First-principles data

tetragonal scandium zirconium carbide ScZr2C3 in I4/mmm | DFT-LDA | density of states within about 0.4 eV of the Fermi level: 0.325 states/eV per atom
indium(III) antimonide-I | rev-vdW-DF2 | volume: 36.6 Å³ per atom [expt.: volume = 34.12 Å³/atom (diffraction)]
monoclinic hafnium manganese iron germanide HfMn3Fe3Ge6 in P2 | DFT (PBEsol) | lattice constant a: 4.967 Å | lattice constant b: 7.979 Å | lattice constant c: 4.985 Å | density: 9.143 g/cm³ | mean distance to the nearest neighbour: 2.487 Å | β of the conventional cell: 119.5 °
orthorhombic palladium nickel germanide PdNiGe2 in Pmn21, (100) surface plane, thickness t = 7.1 Å | r2SCAN meta-GGA | work function: 4.58 eV
monoclinic Li6ZnGa2 intermetallic in C2/m | r2SCAN+D3(BJ) (remark: doubtful: it includes the strain energy of another functional's geometry) | formation energy: -0.20 eV per atom
tantalum tungsten selenide TaWSe4, 2D form | r2SCAN meta-GGA | density of states within about 0.4 eV of the Fermi level: 0.446 states/eV per atom
Hf4C3N in Pm-3m | r2SCAN+rVV10 | density of states within about 0.4 eV of the Fermi level: 0.160 states/eV per atom
rhombohedral BiSbTeSe2 in R3m | PBE+D3(BJ) | formation energy: -0.30 eV per atom